We ran HSE06@PBE on C6Si5Sn (No. 8) (-3% biaxial strain in the (001) plane) and found that its computed VBM–CBM gap is 2.10 eV. We ran PET-OMAD-S (machine-learned potential) on TaNb2C3 (Immm) (-1% biaxial strain in the (001) plane) and found that its lowest zone-centre optic mode frequency (negative when imaginary) is 99.68 1/cm. In the lab, CuGaSe2 (I-42d) shows a band gap of 1.68 eV (chalcopyrite, 300 K). When chalcopyrite copper gallium diselenide is calculated with PBE+D3(BJ), the computed VBM–CBM gap is 0.17 eV. In experiments on unstrained CdCr2S4 (Fd-3m), the saturation moment per atom is 0.8286 μB (single crystal, 4.5 K, SQUID magnetometry at 1 T). We ran DFT-r2SCAN on spinel CdCr2S4 (Fd-3m) (-1% biaxial strain in the (001) plane) and found that its magnetization M is 0.86 μB/atom. In the lab, KMgSb (P4/nmm) shows a volume of 31.65 Å³/atom (diffraction). When KMgSb (P4/nmm) is calculated with DFT (LDA), the volume per atom is 29.6 Å³/atom. Measurements on Si0.5Ge0.5 (diamond-type random alloy, Fd-3m) find a highest zone-centre phonon of 490 cm⁻¹ (film, 300 K, Raman scattering). We ran GFN1-xTB (tight binding) on GeSi (No. 8) (-0.8% biaxial strain in the (010) plane) (remark: without LO-TO splitting) and found that its top zone-centre optical mode is 434 1/cm. We ran TPSS on GeSi2C2Sn (Imm2) (+1.5% biaxial strain in the (010) plane) and found that its computed VBM–CBM gap is 0.00 eV. Experiment gives unstrained GaP (zinc blende, F-43m) a highest zone-centre phonon of 367 cm⁻¹ (Raman spectroscopy). When wurtzite GaP (P63mc) (+1.5% biaxial strain in the (0001) plane) is calculated with DFT-PBEsol (remark: without LO-TO splitting), the top zone-centre optical mode is 361 1/cm. When GePt4Si3 (No. 160) is calculated with MACE-MPA-0 (machine-learned potential), the volume per atom is 15.3 Å³/atom. When In3BN4 (P3m1) is calculated with DFT-PBEsol, the volume per atom is 13.1 Å³/atom. When Ba2O6SnTi (No. 123) is calculated with DFT-r2SCAN, the volume per atom is 13.5 Å³/atom. When CoPt3AgCd3 (P4mm) is calculated with WC, the magnetization M is 0.21 μB/atom. Experimentally, unstrained AlP (F-43m) has an electronic permittivity of 7.54. Experimentally, unstrained AlP (zincblende, F-43m) has a refractive index of 3 (298 K). When zinc-blende aluminum phosphide (-0.75% uniaxial strain along [001]) is calculated with DFT (LDA), the lowest zone-centre optic mode frequency (negative when imaginary) is 439.7 1/cm, the average high-frequency dielectric constant is 8.320, the isotropically averaged refractive index n(λ → ∞) is 2.884 and the extraordinary minus ordinary refractive index is -0.010. We ran DFT-r2SCAN on SnSi3O8 (C2/m) and found that its average of the 6 shortest interatomic distances from the Sn site is 2.009 Å. When unstrained FeNi3 (Cu3Au type, Pm-3m) is measured, the saturation moment per atom is 1.2 μB (ordered, approximate). We ran DFT-PBE on L12 FeNi3 (+2.4% biaxial strain in the (001) plane) and found that its magnetization M is 1.21 μB/atom. We ran PW91 on a sheet of magnesium iodide and found that its E_vac − E_VBM is 6.52 eV. When SSe3Sn2 (No. 164) (+1% biaxial strain in the (0001) plane) is calculated with PBE+D3, the volume per atom is 26.2 Å³/atom. When Ge11Sn (Cm) is calculated with PET-OMAD-S (machine-learned potential), the volume per atom is 23.8 Å³/atom. When InPPt5 (No. 123) (+1.5% biaxial strain in the (001) plane) is calculated with DFT-PBE, the D(E) averaged from about 0.2 eV below to about 0.2 eV above EF is 0.164 states/eV per atom. We ran DFT-PBE on KLiHI (P4mm) (+1.5% biaxial strain in the (100) plane) and found that its unit-cell parameter c is 7.076 Å, its mass density is 2.485 g/cm³, its mean NN distance is 2.418 Å, its d_min(K–first shell) is 2.943 Å, its longest K bond length in the first coordination shell is 2.943 Å and its relative change in the (100) interplanar spacing is -0.215 %. When yttrium dialuminide (No. 227) (on the lattice of LuAl2) is calculated with DFT-r2SCAN, the mean NN distance is 2.881 Å and the average of the 16 shortest interatomic distances from the Y site is 3.230 Å. When Hf2S6V (No. 164) is calculated with DFT-PBE (remark: doubtful: it includes the strain energy of another functional's geometry), the formation energy per atom is -1.35 eV/atom. We ran DFT-PBEsol on GeO4Si (No. 14) (+2.25% uniaxial strain along [001]) and found that its volume per atom is 8.7 Å³/atom. When Br3Gd2N (No. 2) is calculated with PBE+U, the formation energy per atom is -2.16 eV/atom.